Calculated properties

| crystal | space group | case | functional | remark | mean atomic volume [Å³/atom] | experiment |
|---|---|---|---|---|---|---|
| Al1 B2 N2 P1 | Imm2 | under biaxial strain of -2.4% in the (001) plane | SevenNet-l3i5 (machine-learned potential) | doubtful: it relaxed to a cell whose proportions differ from the given one's by over 8% | 13.2 | - |
| Cr2 F8 In1 Li1 | I422 | - | DFT-PBE | - | 12.2 | - |
| C15 ZrMn2 | Fd-3m | - | DFT-PBEsol | - | 13.8 | - |
| RbCuTiN2 | P-4m2 | -3% uniaxial strain along [100] | DFT-r2SCAN | - | 16.5 | - |
| Cu1 In1 O2 | Pna2_1 | under an applied pressure of 8 GPa | PET-OMAD-S (machine-learned potential) | - | 12.1 | Cu1 In1 O2 (R-3m) at ambient pressure: volume = 13.60 Å³/atom (diffraction) |
| ordered Mg0.2Zn0.8O | R-3m | under biaxial strain of -1.5% in the (0001) plane | MACE-MPA-0 (machine-learned potential) | - | 9.9 | - |
| AlP | P-6m2 | - | r2SCAN+D3(BJ) | - | 16.4 | - |
| cubic InN | - | - | PET-OMat-S (machine-learned potential) | - | 16.1 | InN (P63mc): volume = 15.39 Å³/atom (diffraction) |
| Al1 C2 Ta3 | P6_3/mmc | - | DFT-PBE | - | 13.2 | volume = 13.32 Å³/atom (293 K, diffraction) |
| cubic SrF2 | Fm-3m | at 2 GPa | DFT-r2SCAN | - | 15.8 | SrF2 (Fm-3m) at ambient pressure: volume = 15.54 Å³/atom (diffraction) |
| CaRuO3 | Imma | - | DFT-PBEsol | - | 11.2 | CaRuO3 (Pnma): volume = 11.29 Å³/atom (diffraction) |
| O6 Pb1 Sr1 Ti2 | Amm2 | under biaxial strain of -1% in the (001) plane | DFT-PBEsol | - | 12.1 | - |
| Cd1 O1 | Fm-3m | - | r2SCAN+D3(BJ) | - | 13.0 | volume = 12.95 Å³/atom (diffraction) |
| As1 Ca2 O6 Sc1 | I4/m | - | CHGNet 0.3.0+D3(BJ) (machine-learned potential) | - | 11.4 | - |
| ordered Cd0.75Hg0.25S0.5Se0.5 | Pmm2 | under biaxial strain of +1.5% in the (100) plane | PBE+D3(BJ) | - | 27.5 | - |
| F3 Lu1 | P-3c1 | uniaxial strain ε = +1.2% along [0001] | MACE-MPA-0 (machine-learned potential) | - | 11.0 | - |